Calculated properties

We ran MACE-MPA-0 (machine-learned potential) on Ta2WN3 (P-62m) and found that its E_form is -0.8 eV/atom.
We ran LDA on HgGaSSe (R3m) and found that its E_form is -0.2 eV/atom.
We ran PBEsol on FeNiP2S6 (C2) (remark: doubtful: it includes the strain energy of another functional's geometry) and found that its E_form is -0.3 eV/atom.
When Ba3Al2Pb2 (Immm, orthorhombic) is calculated with PET-MAD-S 1.6 (machine-learned potential), the E_form is -0.6 eV/atom.
When Ga4Al3P7 (R3m, rhombohedral) (R3m order with 43% unlike pairs) is calculated with LAK (remark: doubtful: it includes the strain energy of another functional's geometry), the E_form is -0.7 eV/atom.
We ran BLYP on ZrMn4Al8 (I4/mmm) and found that its E_form is -0.4 eV/atom.
We ran PET-OMat-S (machine-learned potential) on InB5N6 (Amm2, orthorhombic) (remark: doubtful: it includes the strain energy of another functional's geometry) and found that its E_form is -0.6 eV/atom.
When magnesium hafnate (MgHfO3) (R-3, rhombohedral) is calculated with MACE-MPA-0 (machine-learned potential), the E_form is -3.3 eV/atom.
As measured, HfPd3 (P63/mmc) has a formation enthalpy of -354 kJ/mol, or -0.9172 eV/atom (powder, direct synthesis calorimetry). When HfPd3 (R-3m, rhombohedral) is calculated with PET-OMat-S (machine-learned potential), the E_form is -0.9 eV/atom.
When scandium orthoaluminate (ScAlO3) (R32, rhombohedral) is calculated with r2SCAN, the E_form is -3.5 eV/atom.
We ran rev-vdW-DF2 on HgSbNI2 (Amm2, orthorhombic) and found that its E_form is 0.3 eV/atom.
When In2GaAs3 (P63mc, hexagonal) is calculated with PBE, the E_form is -0.2 eV/atom.
When Pb2SnTiO6 (Pmm2, orthorhombic) is calculated with LDA, the E_form is -2.2 eV/atom.
We ran PBEsol on Mg4Zn3O7 (R-3m) (R-3m order with 29% unlike pairs) and found that its E_form is -2.2 eV/atom.
When NbW6 (Fmmm, orthorhombic) is calculated with PET-OMat-S (machine-learned potential), the E_form is 0.0 eV/atom.
When a sheet of SnBiSbS4 is calculated with LDA (remark: doubtful: it includes the strain energy of another functional's geometry), the E_form is -0.4 eV/atom.
We ran r2SCAN+rVV10 on Ba3FeN3 (P63/m) (remark: doubtful: it includes the strain energy of another functional's geometry) and found that its E_form is -0.8 eV/atom.
We ran PBEsol on CaPbZrTiO6 (Pmm2, orthorhombic) and found that its E_form is -2.8 eV/atom.
When Pb2GeSe3 (P3m1, trigonal) is calculated with PBE (remark: doubtful: it includes the strain energy of another functional's geometry), the E_form is -0.4 eV/atom.
When Ba2SnTiO6 (P4/mmm) (started as P4/mmm) is calculated with rSCAN (remark: doubtful: it includes the strain energy of another functional's geometry), the E_form is -2.9 eV/atom.
When Sc2ZnO4 (R3m, rhombohedral) is calculated with LDA (remark: doubtful: it includes the strain energy of another functional's geometry), the E_form is -3.4 eV/atom.
We ran r2SCAN on CaPbSn2O6 (P4/mmm) (remark: doubtful: it includes the strain energy of another functional's geometry) and found that its E_form is -2.0 eV/atom.
When Mn3Zn5O8 (Cm, monoclinic) is calculated with PBE+U, the E_form is -1.8 eV/atom.
When Mn2NiAuAs2 (R3m) is calculated with PET-OMat-S (machine-learned potential), the E_form is -0.1 eV/atom.
We ran r2SCAN on Sr2ZrSi2O8 (P4bm, tetragonal) (remark: doubtful: it includes the strain energy of another functional's geometry) and found that its E_form is -3.3 eV/atom.
When CoNiSi2 (Pmn21, orthorhombic) is calculated with r2SCAN, the E_form is -0.5 eV/atom.
When Sr2HfNbO6 (P4/mmm, tetragonal) is calculated with r2SCAN (remark: doubtful: it includes the strain energy of another functional's geometry), the E_form is -3.3 eV/atom.
When HfTiV2O8 (C222, orthorhombic) is calculated with PBE (remark: doubtful: it includes the strain energy of another functional's geometry), the E_form is -2.8 eV/atom.
When Cd2ZnO3 (C2/m) is calculated with PBEsol, the E_form is -0.9 eV/atom.
We ran revPBE on Ta2Nb2C3Si (R3m, rhombohedral) (remark: doubtful: it includes the strain energy of another functional's geometry) and found that its E_form is -0.5 eV/atom.
When Ag3Au5 (I4/mmm, tetragonal) is calculated with PBE, the E_form is -0.1 eV/atom.
We ran PBEsol on MgCdHgTe3 (P3m1) and found that its E_form is -0.4 eV/atom.